1. GeBiSbTe4, isolated sheet, in-plane εxx = εyy = +2%: PBEsol (remark: doubtful) electron affinity 4.6 eV
2. PtNiSi2 (space group Pmc2_1, No. 26), P = 5 GPa: PBEsol longest distance from Si to its first shell of neighbours 2.710 Å, change in volume -2.440 %
3. TiS2 (space group P-3m1): LDA (VWN) density of states at the Fermi level 0.203 states/eV per atom, mean Fermi velocity 3.396 10⁵ m/s
4. Ga2AlBAs4 (space group Pm, No. 6): MACE-MPA-0 (machine-learned potential) shear modulus (Hill average) 33.62 GPa, Young's modulus (Hill average) 86.93 GPa
5. Sr2TiRuO6 (space group I4/m), +0.8% biaxial strain in the (001) plane: LAK density of states within about 0.2 eV of the Fermi level 0.214 states/eV per atom, spin polarisation near the Fermi level -100 %, largest spin moment on one atom 1.489 μB
6. Ge3N4 (space group I-43d): PBE volume 12 Å³/atom
7. Li2GaScO4 (space group C2/m, No. 12): PBEsol mean distance from the Sc site to its 6 nearest neighbours 2.091 Å
8. Sn3PbO4, sheet, -0.8% uniaxial strain in its plane, at right angles to a shortest lattice vector: PET-MAD-S 1.6 (machine-learned potential) (remark: without LO-TO splitting) highest zone-center phonon frequency 550 cm-1
9. H2MnFeO4 (space group Pmc2_1, No. 26), P = 6 GPa: SCAN density of states within about 0.4 eV of the Fermi level 0.215 states/eV per atom, spin polarisation near the Fermi level -100 %, largest spin moment on one atom 3.976 μB
10. CdSeMoO6, isolated sheet, in-plane εxx = εyy = +0.5%: revTPSS electron affinity 5.0 eV
11. CdSnO2, sheet: LDA ionization energy 5.0 eV
12. SnGeO2 (space group Aem2, No. 39): GLLB-SC mean electron effective mass 0.43 m_e
13. dilithium metasilicate (space group Cmc2_1, No. 36), biaxially strained by -3.6% in the (001) plane: r²SCAN lattice constant a 9.022 Å, lattice constant b 5.165 Å, lattice constant c 4.760 Å, density 2.694 g/cm³, mean distance to the nearest neighbour 1.694 Å, shortest distance from O to its first shell of neighbours 1.587 Å; vs measured: Li2SiO3 (Cmc21): a = 9.36, b = 5.395, c = 4.675 Å (diffraction, on the paper's own axes); unstrained Li2SiO3 (Cmc21): density = 2.52 g/cm³ (298 K)
14. Sr2ZnH6 (space group I4/mmm, No. 139): PET-MAD-S 1.6 (machine-learned potential) shear modulus (Hill average) 26.67 GPa, Young's modulus (Hill average) 65.64 GPa, elastic constant C11 85.41 GPa, elastic constant C12 5.85 GPa, elastic constant C13 31.86 GPa, elastic constant C33 55.69 GPa
15. TlCoAsO4 (space group C2/c, No. 15): PBE+U formation energy -1.5 eV/atom
16. zinc-blende BP (space group F-43m): GFN1-xTB (tight binding) bulk modulus 163 GPa; vs measured: bulk modulus = 172 GPa
17. Ba-122 (barium iron arsenide): optB88-vdW volume 20 Å³/atom; vs measured: volume = 20.43 Å³/atom (293 K, diffraction)
18. hausmannite (trimanganese tetroxide): PBEsol (remark: not the ground state) density of states within about 0.4 eV of the Fermi level 0.301 states/eV per atom, spin polarisation near the Fermi level 34.59 %, largest spin moment on one atom 4.286 μB; vs measured: ordered moment = 3.64 μB (hausmannite, for Mn, 4.7 K, octahedral B site)
19. chalcopyrite MgSnAs2 (space group I-42d, No. 122): PBEsol density 4.410 g/cm³, mean distance to the nearest neighbour 2.616 Å, lattice constant a 6.087 Å, lattice constant c 11.90 Å, mean distance from the Mg site to its 4 nearest neighbours 2.616 Å
20. β-trisilicon tetranitride (space group P6_3/m, No. 176): PBE0@PBE calculated smallest direct gap 6.705 eV; vs measured: Si3N4 (γ, spinel, Fd-3m): band gap = 5.05 eV
21. FeS (space group P4/nmm): SevenNet-l3i5 (machine-learned potential) (remark: doubtful: it includes the strain energy of another functional's geometry) formation energy -0.5 eV/atom; vs measured: FeS (troilite, P-62c): formation enthalpy = -100 kJ/mol, or -0.5182 eV/atom (298.15 K)
22. Mg7SeTe6 (space group R-3m, No. 166), biaxially strained by +1.2% in the (0001) plane: PBE mean electron effective mass 0.22 m_e
23. zinc monoxide (space group P4_2/mnm, No. 136): GW (G₀W₀@PBE) calculated band gap 1.9 eV; vs measured: ZnO (P63mc): band gap = 3.2 eV (bulk)
24. LiV2O4 spinel, +1.5% (001) biaxial strain, out-of-plane dimension fixed: PBEsol net magnetic moment 0.4 μB/atom